At the HSE level, La3Te2S [P-3m1] shows a calculated VBM–CBM gap of 0.00 eV. According to HISS, MoRu<sub>3</sub>Al<sub>2</sub> [P4/mmm, #123] has a calculated VBM–CBM gap of 0.00 eV. At the HSE level, Ba3LaRuZnO8 [Amm2] shows a calculated VBM–CBM gap of 2.55 eV. At the GW (G0W0 from r2SCAN) level, Sc3Ag3Te2Se4 [C2/m] shows a calculated VBM–CBM gap of 1.45 eV. According to r²SCAN, half-Heusler VRuSb (1 1 0) (12.7 Å thick layer) has a calculated VBM–CBM gap of 0.16 eV. According to HSE, Ti<sub>8</sub>Ta<sub>6</sub>Al [R-3, #148] has a calculated VBM–CBM gap of 0.00 eV. According to GGA-PBEsol, Sr3AsP [P3m1] has a calculated VBM–CBM gap of 0.60 eV. At the GGA-PBEsol level, Mg<sub>2</sub>Rh<sub>2</sub>Al (1 0 0) [P4/mbm, #127] (12.6 Å thick layer) shows a calculated VBM–CBM gap of 0.00 eV. According to r²SCAN, AgAlSnSe<sub>4</sub> [Imma, #74] has a calculated VBM–CBM gap of 0.29 eV. When AgAlSnSe4 (tetragonal) is measured, the band gap is 1.85 eV. According to HSE12, IrNi<sub>2</sub> (0 0 1) [I4/mmm, #139] (15.4 Å thick layer) has a calculated VBM–CBM gap of 0.00 eV. According to HSE, Mg<sub>2</sub>Ru<sub>2</sub>P [P4/mbm, #127] has a calculated VBM–CBM gap of 0.00 eV. According to HISS+SOC, MgAu<sub>2</sub>F<sub>8</sub> [C2/m, #12] has a calculated VBM–CBM gap of 4.90 eV. According to HSE, In$_2$MgSeSTe$_2$ [P1, no. 1] has a calculated VBM–CBM gap of 1.95 eV. At the r²SCAN level, ZnVO3 [Pnma] shows a calculated VBM–CBM gap of 0.00 eV. According to PBEsol+DMFT, Sc<sub>5</sub>CoGa<sub>4</sub> (1 1 0) [P4/mmm, #123] (4.5 Å thick layer) has a calculated VBM–CBM gap of 0.00 eV. According to LDA, Ca<sub>2</sub>CdAsBi [Cmc2<sub>1</sub>, #36] has a calculated VBM–CBM gap of 0.28 eV. According to LAK, MoSi2-type OsAl<sub>2</sub> (0 0 1) (8.3 Å thick layer) has a calculated VBM–CBM gap of 0.00 eV. At the GGA-PBEsol level, hexagonal USi<sub>2</sub> (11-20) (4.0 Å thick layer) shows a calculated VBM–CBM gap of 0.00 eV. At the GGA-PBEsol level, Ga2Se3 [I41md] shows a calculated VBM–CBM gap of 1.72 eV. In experiments on Ga2Se3 (phase not stated), the band gap is 2.0 eV. At the HSEsol+SOC level, RbMgIrCl<sub>6</sub> (11-20) [P312, #149] (6.3 Å thick layer) shows a calculated VBM–CBM gap of 2.32 eV. At the r²SCAN level, Rh<sub>3</sub>Ni (1 1 0) [Pmmm, #47] (10.8 Å thick layer) shows a calculated VBM–CBM gap of 0.00 eV. According to HSE, Fe<sub>3</sub>Ga<sub>2</sub> (11-20) [R-3m, #166] (6.1 Å thick layer) has a calculated VBM–CBM gap of 0.00 eV. According to HSE, Ag<sub>2</sub>In<sub>5</sub>Sn [Cm, #8] has a calculated VBM–CBM gap of 0.00 eV. At the HSE level, BiPO<sub>4</sub> (1 0 0) [Cmcm, #63] (10.5 Å thick layer) shows a calculated VBM–CBM gap of 4.66 eV. When BiPO4 (P21/c) is measured, the optical gap is 3.8 eV (from a Tauc plot for an indirect gap, at an unstated temperature, by diffuse reflectance, on a powder). According to vdW-DF-cx, a two-dimensional crystal of Zr<sub>2</sub>TiS<sub>6</sub> [C2/m, #12] (layer count 2) has a calculated VBM–CBM gap of 0.49 eV. According to PBEsol+DMFT, ScNi<sub>2</sub>Ge<sub>2</sub> [I4/mmm, #139] has a calculated VBM–CBM gap of 0.00 eV. At the PBEsol+D3 level, Bi<sub>3</sub>Sb<sub>2</sub>S [C2/m, #12] shows a calculated VBM–CBM gap of 0.00 eV. At the GGA-PBEsol level, the (001) surface of CaMgAuAl [C2/m] (15.1 Å film) shows a calculated VBM–CBM gap of 0.00 eV. At the HISS level, VMo<sub>2</sub> (0 0 1) [I4/mmm, #139] (9.2 Å thick layer) shows a calculated VBM–CBM gap of 0.00 eV. According to HSE12s, YZr<sub>2</sub>Ga (1 1 0) [Cmcm, #63] (8.3 Å thick layer) has a calculated VBM–CBM gap of 0.00 eV. At the HSE level, LaAg<sub>2</sub>Zn (11-20) [R-3m, #166] (11.4 Å thick layer) shows a calculated VBM–CBM gap of 0.00 eV. According to HSE, Ti<sub>2</sub>MnSe<sub>6</sub> [C2/m, #12] has a calculated VBM–CBM gap of 0.00 eV.